DFT results

TlSnBi (space group P3m1) | RPA@r²SCAN (remark: doubtful: it includes the strain energy of another functional's geometry) | formation energy from the elements: 0.09 eV/atom
LaWFe (space group Imma) | PBEsol | formation energy from the elements: 0.34 eV/atom
1T-SnSe₂ (space group P-3m1) | r²SCAN+rVV10 | computed electronic band gap: 0.99 eV [experiment: band gap 1.0 eV (n-type)]
NbSe₂ (space group P6₃mc) | GFN1-xTB (tight binding) | volume per atom: 17.4 Å³ per atom [experiment: NbSe2 (P-6m2): volume 22.24 Å³/atom (diffraction)]
Y4AgAuMg2 (space group P4/nmm), 2 + 2 superlattice | PET-OMat-S (machine-learned potential) | B_0: 54 GPa
V₆AlGa (space group Pm-3), 1 + 1 superlattice | PBEsol | volume per atom: 13.4 Å³ per atom
Mg₂Ag₃In (space group P-3m1) | OFR2 | DOS within ~0.4 eV of E_F: 0.228 states/eV per atom
TaNbTe4 (space group P3m1), 4 + 4 superlattice | r²SCAN+D3(BJ)-ATM | DOS within ~0.4 eV of E_F: 0.706 states/eV per atom
TaNbB₄ (space group P6/mmm), 2 + 2 superlattice | r2SCAN | DOS within ~0.4 eV of E_F: 0.334 states/eV per atom | polycrystalline shear modulus in the Voigt-Reuss-Hill approximation: 208.4 GPa | Young's modulus (Voigt–Reuss–Hill average): 509.5 GPa | C11: 617.2 GPa | C12: 133.0 GPa | C13: 204.6 GPa
Y₂Pt₄PbGe (space group P-3m1), 1 + 1 superlattice | PBEsol | DOS within ~0.4 eV of E_F: 0.452 states/eV per atom
Hf₄Pd (space group I4/mmm) | PET-OMat-S (machine-learned potential) | formation energy from the elements: -0.28 eV/atom
SrCaMg₄In₂O₂ (space group P4/mmm), 2 + 2 superlattice | MACE-MPA-0 (machine-learned potential) | formation energy from the elements: -1.10 eV/atom